DFT results

With DFT-r2SCAN, we obtain for the Ti2GeN (20-21) surface (P63/mmc) a surface energy of 1.63 J/m2.

With r2SCAN+rVV10, we obtain for CsSn6Te8 (C2/m) a bulk modulus of 25 GPa.

Calculations on the Bi3ScS6 (100) surface (P21/m) with DFT-r2SCAN yield a surface energy of 0.16 J/m2.

Calculations on Ti2Si2O7 (C2/m) with r2SCAN+U yield a volume of 11.1 Å³/atom.

With DFT-r2SCAN, we obtain for Zr6Co16Zn7 (Fm-3m) a net moment of 0.00 μB/atom.

With Boltzmann equation in r2SCAN, we obtain for Zn3InGaO6 (R3m) a share of the lattice thermal conductivity that is tunnelling between modes at 300 K by the Boltzmann equation in r2SCAN of 1.03 %, a ratio of the best direction's lattice thermal conductivity to the worst's at 300 K by the Boltzmann equation in r2SCAN of 1.95, a lattice thermal conductivity in its worst direction at 300 K by the Boltzmann equation in r2SCAN of 14.25 W/(m K), a mean width of the phonons, as a share of their frequency, at 300 K by the Boltzmann equation in r2SCAN of 1.23 % and a mean lattice thermal conductivity in r2SCAN at 300 K of 23.2 W/(m K).

With DFT-r2SCAN, we obtain for the Ti8ON3 (120) surface (P2/m) a surface energy of 2.54 J/m2.

With r2SCAN+U, we obtain for gillespite-type CaCrSi4O10 a free path beyond which half of the heat is carried at 300 K by the Boltzmann equation in r2SCAN+U of 2.6 nm and a share of the heat-carrying phonons' scattering that is by four-phonon collisions at 300 K by the Boltzmann equation in r2SCAN+U of 28.1 %.

With DFT-r2SCAN, we obtain for NbTcAl (Amm2) an energy of formation of -0.34 eV/atom.

With DFT-HSE06, we obtain for Ag6BiF12 (R-3) a theoretical least direct gap of 0.20 eV.

With DFT-HSE06, we obtain for Cu2ZnSiS4 (Pc) a theoretical band gap of 3.06 eV. Experiment gives Cu2ZnSiS4 (α, orthorhombic) a band gap of 3.04 eV.

Calculations on YCu2Ge2 (I4/mmm) with anisotropic Eliashberg theory in r2SCAN yield a superconducting temperature by anisotropic Eliashberg theory in r2SCAN of 0.0 K.

Calculations on BaGe2O5 (Cmce) with DFT-PBEsol yield a bulk modulus of 108 GPa.

Calculations on Ba2ZnSi2O7 (C2/c) with perturbation theory (r2SCAN) yield an electronic permittivity, as AMSET was given it of 3.0.

Calculations on Ca5GeSi2 (I4/mcm) with DFT-PBEsol yield a volume of 26.2 Å³/atom.

With DFT-HSE06, we obtain for Ag2BeSnTe4 (I-4) a net moment of 0.00 μB/atom.

Calculations on Ba2CaRhV2F14 (C2/c) with r2SCAN+U (remark: the magnetic order is undecided) yield a net moment of 0.25 μB/atom.

Calculations on Cr4SnSe8 (F-43m) with r2SCAN, at 300 K with vibrations yield a volume at 300 K with vibrations by r2SCAN of 23.64 Å³ per atom.

With DFT-r2SCAN, we obtain for η-carbide W3Ni3C a density of 14.75 g/cm³, an energy above competing phases of 74 meV/atom, a cohesive energy of 6.51 eV/atom and a states at Fermi level of 0.85 per eV per atom.

With DFT-r2SCAN, we obtain for the Ca5Ge2N6 (112) surface (C2/c) a surface energy of 1.12 J/m2.

With DFT-r2SCAN, we obtain for Co2Pd (Pnma) a largest atomic moment of 2.13 μB, a magnetisation of 1.31 T, a size of the spin polarisation at Fermi level of 70 % and a lead of parallel spins over the best other order of 165 meV per magnetic atom.

With Slack's formula on r2SCAN's elastic constants, we obtain for barium yttrium oxide (Pnma) a lattice thermal conductivity at 300 K by Slack's formula of 4.7 W/(m K). Measurements on it find a thermal conductivity of 3.9 W/(m K) (polycrystal, 88% dense, 298 K, laser flash with Neumann-Kopp heat capacity).

With r2SCANh, we obtain for palmierite-type Ba3Nb2O8 an energy of formation of -3.17 eV/atom.

Calculations on YPdTl (P-62m) with DFT-r2SCAN yield a density of 9.98 g/cm³, an energy above competing phases of -30 meV/atom, a cohesive energy of 4.16 eV/atom and a states at Fermi level of 0.74 per eV per atom.